formula; symmetry; case; functional; remark; result; measured
(2×1)-reconstructed Si0.5Ge0.5(100) with each dimer atom capped by a single H; -; "F atom (in C2H2F3O2; bonded to C; one of 3 alike) of reacted CF3COOH (turned into C2H2F3O2 (with H from the slab, on Si)), adsorption density 0.82 nm⁻²"; HSE06 ΔSCF on r2SCAN+rVV10 geometries; "not checked against measurements; one random arrangement of the alloy; other products may be lower"; F 1s core-level shift (CLS) from the line of F bound to C in gas-phase CF3COOH -1.67 eV; -
initially clean diamond(100)-(2×1) with symmetric dimers after adsorption of 23.7 F atoms per nm²; -; removal of one surface atom as CF4(g), 1.01 nm² surface cell; r2SCAN+rVV10; "not checked against measurements; a rebuilt layer, which a real surface needn't reach; an upper bound; r2SCAN+rVV10's magnetism here may be an artefact"; minimum removal energy over the sites sampled, any ligands coming from the surface 2.15 eV; -
OH-terminated amorphous SiO2 (4.1 OH/nm²); -; "reaction O-H* + O-Zr(NMe2)3* → (O)2Zr(NMe2)2* + HNMe2 (later ligand exchange; following O-H* + Zr(NMe2)4 → O-Zr(NMe2)3* + HNMe2; the grafted Zr is bonded to one O of the surface), 1.45 nm² surface cell"; ωB97M-V//r2SCAN+rVV10; "not checked against measurements; one patch of a glass that a learned potential made"; energy of reaction to the separated products, best of the sites examined -0.24 eV; -
an isolated pair of neutral Te and Re atoms; -; lowest electronic state found; scalar-relativistic r2SCAN; -; "HOMO level at 0.9 Å separation -3.80 eV; HOMO level at 1 Å separation -4.13 eV; HOMO level at 1.1 Å separation -4.05 eV; HOMO level at 1.2 Å separation -3.88 eV; HOMO level at 1.3 Å separation -3.85 eV; HOMO level at 1.4 Å separation -4.47 eV"; -
zircon-type HfSiO4; -; v_Si, total magnetic moment 2 μB for q = -2 and 1 μB for q = -3; DFT-HSE06; "one charge is never the lowest (negative U); the spin is unsure"; "(-2/-3) thermodynamic transition level above the valence band edge 2.74 eV; (-2/-3) thermodynamic transition level below the conduction band edge 4.50 eV"; -
SiN* ⟶ N* + Si* dissociation on the Si-terminated (10-12) facet of NbSi2; -; -; harmonic transition-state theory on optB88-vdW//rev-vdW-DF2; the same calculation in rev-vdW-DF2 missed its lab check on barriers; "log10 k_f(200 °C) in s⁻¹ 1.8; log10 k_f(300 °C) in s⁻¹ 3.7; log10 k_f(400 °C) in s⁻¹ 5.0"; -
H3NSO3 molecule in water; -; "singlet, protonated at amide N; ligand, in any protonation state: sulfamate"; B3LYP-D4/C-PCM with 12 explicit outer waters; -; "⟨n_HB⟩ donated to outer-shell waters 3; mean count of accepted hydrogen bonds from outer-sphere water 4"; -
periclase (MgO); -; F_O–v_Mg center, charge-state-specific ground-state geometry; DD-r2SCAN; not checked against measurements; relaxation volume in charge state 0 1.9 Å³; -
elementary step CH2CC* → CHCC* + H* over the silicon-terminated (021) facet of C49-phase TiSi2 (axis convention a < c < b); -; -; rev-vdW-DF2; -; "TS C···H distance (bond cleavage) 1.59 Å; rigid-slab imaginary frequency at the first-order saddle point, given as a positive number 1052 1/cm; Bader charge on the adsorbate in the transition state (net) -2.08 e; zero-point energy correction to the forward activation energy -0.17 eV"; -
amorphous InGaZnO4 surface at a coverage of 6.9 OH per nm²; -; "surface Ga atom (bonded to 4 O, and to O of the adsorbate; 2.6 Å below the adsorbate-free surface's top heavy atom) beside intact adsorbed H2O, adsorption density 0.86 nm⁻²"; HSE06 ΔSCF on r2SCAN+rVV10 geometries; "its lab check passed, but had no case like this; one small patch, and a learned potential made the glass; the surface is metastable, as it has a lower form; its calibration, in a metal, may not carry over"; gallium 2p3/2 ionisation energy referred to the adsorbate-free surface's vacuum level after calibration against a single measured line 1122.39 eV; -
MgNi3B2; P6422; -; DFT-r2SCAN; -; "lattice parameter a 4.842 Å; lattice constant c 8.696 Å"; a = 4.88, c = 8.788 Å (powder X-ray diffraction)
gaseous WPhCl5; -; name: pentachloro(phenyl)tungsten; ωB97M-V without VV10//ωB97X-D3(BJ); -; permanent electric dipole moment 2.67 D; -